Pt was studied in DFT (r2SCAN), where its C44 equals 57.23 GPa, its Poisson's ratio ν_H in the Hill approximation equals 0.412, its longitudinal wave speed c_L in a polycrystal equals 4.027 km s⁻¹, its speed of sound (shear waves, polycrystal) equals 1.560 km s⁻¹ and its Θ_D (elastic) equals 212.0 K. Experiment gives Pt (Fm-3m) a C44 of 76.5 GPa (fcc), a Poisson's ratio of 0.39 (298 K, annealed), a longitudinal speed of sound of 3.96 km/s (298 K), a transverse speed of sound of 1730 m/s, or 1.73 km/s (293 K) and a Debye temperature of 230 K (approximate value).
Within PET-MAD-S 1.6 (machine-learned potential), trigonal GaAl2P3 (P3m1, trigonal) is found to have a C44 of 41.99 GPa.